Simulation summary

Formula	Symmetry	System	Theory	Remark	Result	expt.
Mg₂Pd₃As	R3̄m	-	SevenNet-0 (machine-learned potential)	-	C44 22.86 GPa; Poisson's ratio (Voigt–Reuss–Hill average) 0.381; polycrystalline longitudinal sound velocity 4.410 km/s; polycrystalline transverse sound velocity 1.932 km/s; ΘD (elastic) 251.2 K	-
Zr₄ZnGa	I422	-	OFR2	-	DOS near EF (about ±0.4 eV) 0.962 states/eV per atom	-
In2GaN2As	P3m1	-	PBEsol	-	calculated band gap 0.00 eV	-
Li₂MgHgF₆	R3	-	optB86b-vdW	doubtful: it includes the strain energy of another functional's geometry	formation energy from the elements -2.77 eV atom⁻¹	-
Hf₆ScInN₂	Amm2	-	HSE06	-	calculated band gap 0.00 eV	-
Mo₂CrS₂Se₄	P3m1	-3% biaxial strain in the (0001) plane	r2SCAN+rVV10	not the ground state; doubtful	mean atomic volume 18.8 Å^3/atom	-
YNiHgGe₂	I4̄m2	-	r2SCAN	-	calculated band gap 0.00 eV	-
NaY₂AgSe₄	P2/m	-	rev-vdW-DF2	-	calculated band gap 1.56 eV	-
Cs2MoOF5	I4mm	-	HSE06	-	a 6.588 Å; c lattice constant 9.250 Å; mass density 3.910 g/cm3; avg. NN distance rNN 2.182 Å; minimum first-shell coordination distance d_min of Mo 1.688 Å; maximum first-shell bond length around molybdenum 1.688 Å	-
black phosphorus (P)	-	-0.75% uniaxial strain along [100]	rVV10	-	calculated band gap 0.00 eV	unstrained P (black phosphorus (orthorhombic layered), Cmce): band gap = 0.29 eV (2 K, photoluminescence)
Sr₂ScNbO₆	C2/m	-	HSE06	-	calculated band gap 4.55 eV	-
Ca₄NSbTe	Cmcm	-	PBEsol	-	mh* (harmonic average over directions) 0.251 m_e; Voigt–Reuss–Hill shear modulus 32.25 GPa; Young's modulus E in the Hill approximation 79.69 GPa; Poisson's ratio (Voigt–Reuss–Hill average) 0.236; polycrystalline longitudinal sound velocity 4.843 km/s	-